DFT results

At the r2SCAN level, tetragonal Cr2Si (I4/mcm) shows a volume of 13.3 Å³/atom.
According to HSE06+D3, monoclinic PNO5 (Cc) has a volume of 13.8 Å³/atom.
At the r2SCAN+U level, MnCrSiO4 (Pnma) shows a volume of 11.4 Å³/atom.
According to HSE06, tetragonal Ba3Mn2As2Te2 (I4/mmm) has a volume of 30.2 Å³/atom.
At the r2SCAN level, trigonal CrTiSe2 (P-3m1) shows a volume of 18.7 Å³/atom.
According to r2SCAN+rVV10, rhombohedral YSeF (R-3m) has a volume of 21.0 Å³/atom. Experimentally, YSeF (Pnma) has a volume of 21.28 Å³/atom (diffraction).
At the r2SCAN+U level, orthorhombic La2VO5 (P212121) shows a volume of 13.2 Å³/atom.
At the r2SCAN level, orthorhombic ZnTi2GeS6 (Imma) shows a volume of 19.6 Å³/atom.
At the optB86b-vdW level, trigonal Bi2SnSb2Se4 (P-3m1) shows a volume of 29.1 Å³/atom.
At the r2SCAN level, orthorhombic RbBaBi2MnFe3O10 (Pmm2) shows a volume of 13.4 Å³/atom.
According to optB86b-vdW, triclinic W4Sb2Se11 (P1) has a volume of 25.0 Å³/atom.
At the r2SCAN+rVV10 level, monoclinic Li2IrTeSe5 (P21/c) shows a volume of 21.0 Å³/atom.
According to r2SCAN+rVV10, orthorhombic ordered In0.5Ga0.5Sb2 (Cmc21) has a volume of 33.1 Å³/atom.
According to r2SCAN+rVV10, monoclinic MgSi2Se5 (C2/m) has a volume of 25.5 Å³/atom.
According to r2SCAN, tetragonal TiGaSn (I4/mmm) has a volume of 19.5 Å³/atom.
According to r2SCAN, hexagonal MnNiGa (P63/mmc) has a volume of 13.0 Å³/atom.
At the r2SCAN level, tetragonal FeNb2O3 (P4/mmm) shows a volume of 11.8 Å³/atom.
At the r2SCAN level, tetragonal Sr2LaSi (I4/mmm) shows a volume of 38.8 Å³/atom.
According to r2SCAN, tetragonal Fe2RhPd (I4/mmm) has a volume of 13.6 Å³/atom.
At the r2SCAN+U level, orthorhombic Sr2MnTc3O9 (Pnma) shows a volume of 11.9 Å³/atom.
According to r2SCAN+rVV10, monoclinic BiMoS3 (P21) has a volume of 21.6 Å³/atom.
According to r2SCAN+rVV10, tetragonal Be4As2S (P-4m2) has a volume of 14.6 Å³/atom.
At the r2SCAN level, rhombohedral BaIn2Sn2Sb2 (R-3m) shows a volume of 35.8 Å³/atom.
At the r2SCAN level, monoclinic Sr2Nb2O5 (P21) shows a volume of 15.4 Å³/atom.
According to r2SCAN, tetragonal LaPrAl2O6 (I-42m) has a volume of 10.8 Å³/atom.
At the r2SCAN+rVV10 level, triclinic TiTaBi2 (P-1) shows a volume of 22.5 Å³/atom.
At the r2SCAN level, tetragonal Y2MoO5 (P42/m) shows a volume of 13.3 Å³/atom.
According to r2SCAN, monoclinic Li7O3 (P2/m) has a volume of 9.5 Å³/atom.
At the r2SCAN+rVV10 level, orthorhombic ordered Ba0.5Ca0.5AuAs (Pnnm) shows a volume of 24.6 Å³/atom.
According to r2SCAN+rVV10, orthorhombic Cr2Sn2S5 (Pnma) has a volume of 21.1 Å³/atom.
According to r2SCAN, hexagonal ZrTiMoMn3 (P63mc) has a volume of 15.6 Å³/atom.
At the r2SCAN level, monoclinic La2TiO5 (P21/c) shows a volume of 13.0 Å³/atom. In experiments on La2TiO5 (Pnma), the volume is 15.46 Å³/atom (293 K, diffraction).